SnTiF8 in Cmmm by DFT-LDA -> volume per atom 11.6 Å^3/atom
ordered Ge0.5Si0.5O2 in Cmmm by HSEsol -> theoretical VBM–CBM gap 4.64 eV
HfZrSi2O8 in I-4 by HSE03 -> theoretical maximum gap around the Fermi energy 5.776 eV, theoretical energy gap between occupied and unoccupied states 5.776 eV
boron thiophosphate (BPS4) in I-4, mercury substitutional on boron, substituted fraction x = 1/5 by r2SCAN meta-GGA -> substitutional energy 2.45 eV
magnesium aluminium hydride (MgAl2H8), neutral aluminum vacancy in a sheet, supercell of 44 atoms by SCAN (remark: doubtful) -> electron affinity (EA) 4.13 eV
rock salt indium mononitride in Fm-3m, neutral nitrogen vacancy, in the indium-rich limit, using a cell of 32 atoms by SevenNet-0 (machine-learned potential) -> defect formation energy 1.75 eV
ordered Zn0.5Cd0.5S in P-4m2 by Stillinger-Weber (force field) -> Voigt–Reuss–Hill shear modulus 33.41 GPa, Young's modulus E in the Hill approximation 87.05 GPa, energy relative to the composition-weighted average of ZnS and CdS in their F-43m forms 18.29 meV atom⁻¹, Poisson's ratio (Hill) 0.303, longitudinal wave velocity of the polycrystalline aggregate 5.106 km s⁻¹, S-wave velocity of the polycrystalline material 2.715 km s⁻¹
In4AlP5 in R3m, (11-20) surface, 6.2 Å film by DFT (PBEsol) -> IP 5.36 eV
Zr3Hf3N6SO2 in Cm by MACE-MPA-0+D3(BJ) (machine-learned potential) -> heat of formation -2.07 eV per atom
1T-TiTe2 in P-3m1, sheet, 1 layer by r2SCAN+D3(BJ)-ATM+SOC -> work function φ 4.85 eV; vs lab value: TiTe2 (1T-CdI2 type, P-3m1): work function = 5.5 eV ((001) face, very-low-energy electron diffraction)
Fe4SbAs3S4 in P1 by PET-OMat-S (machine-learned potential) -> bulk modulus B 152 GPa
Sn2Ge2Se5S3, 2D form by LAK (remark: doubtful: it includes the strain energy of another functional's geometry) -> heat of formation -0.21 eV per atom
SnTiZr2N4Cl4 in Fmm2, 2D form, 2-layer stack by DFT-LDA (remark: doubtful) -> IP 6.83 eV
gold (Au), thin film exposing the (311) face, thickness ≈ 12 Å, Co substituted for the outermost Au by DFT (PBEsol) -> work function φ 5.25 eV
PdSe2 in Pa-3, (100) surface, 6.3 Å film by SevenNet-0 (machine-learned potential) -> γ_surf -0.02 J/m^2
Cu2BaPAs(100) in I4mm, 8.2 Å thick film by WC -> work function φ 4.04 eV